First-principles data

| formula | symmetry | system | functional | remark | result | observed |
|---|---|---|---|---|---|---|
| WCr3O12 | Pm | - | rVV10 | - | volume 12.2 Å³ per atom | - |
| KAsO2 | Pbcm | -1% biaxial strain in the (100) plane | PBE0@PBE | - | computed Eg 5.74 eV | - |
| Al2GaH9 | P-3m1 | - | SCAN | - | computed Eg 0.00 eV | - |
| Cd3SnS4 | Cmmm | keeping the SnGe3S4 lattice | PBEsol | - | mean nearest-neighbour distance 2.695 angstrom; Cd-site bond length averaged over the 6 nearest neighbours 2.705 angstrom | - |
| InAgRb2Cl6 double perovskite | Fm-3m | - | PET-OMat-S+D3(BJ) (machine-learned potential) | - | volume 28.1 Å³ per atom | - |
| Pb2TeS | R-3m | - | PBE | - | computed Eg 0.63 eV | - |
| CrI3 | - | 2D sheet | HSEsol | - | electron affinity (EA) 4.48 eV | - |
| ScBCO | - | sheet | LDA | doubtful | electron affinity (EA) 4.76 eV | - |
| AlZn | Fd-3m | - | PBEsol | - | volume 15.9 Å³ per atom | - |
| RbScTiO4 | I4mm | - | PBEsol | without LO-TO splitting | highest optical phonon frequency at Γ 882 cm^-1 | - |
| BaSi | Cmcm | under 1.5 GPa | PBE | - | unit-cell parameter a 4.996 angstrom; unit-cell parameter b 11.93 angstrom; lattice parameter c 4.102 angstrom; density ρ 4.495 g/cc; mean nearest-neighbour distance 2.930 angstrom; minimum first-shell distance around Ba 3.380 angstrom | BaSi (Cmcm): a = 5.028, b = 11.929, c = 4.131 Å (diffraction, on the paper's own axes); BaSi (Cmcm) at ambient pressure: density 4.433 g/cm³ (X-ray) |
| Pd6FeMn | P4/mmm | +1.5% biaxial strain parallel to (001) | rSCAN | - | density of states within about 0.2 eV of the Fermi energy 0.655 states/eV per atom; near-EF spin polarization -33.76 %; largest local spin magnetic moment μ_spin 4.072 μB | - |
| Bi2Ca2Ba | P-3m1 | - | LDA | - | heat of formation -0.98 eV per atom | - |
| Zn5S4Te | R-3m | - | PBEsol | - | heat of formation -0.45 eV per atom | - |
| CuAu-ordered Ga2AsP | - | -3% biaxial strain parallel to (001) | PBEsol | - | unit-cell parameter a 3.805 angstrom; lattice parameter c 5.691 angstrom; density ρ 4.945 g/cc; mean nearest-neighbour distance 2.360 angstrom; minimum first-shell distance around As 2.407 angstrom; maximum first-shell As–neighbour separation r_max 2.407 angstrom | - |
| NbTiCSi | R3m | - | PBEsol | - | density of states within about 0.2 eV of the Fermi energy 0.614 states/eV per atom; ⟨vF⟩ 4.066 10⁵ m/s | - |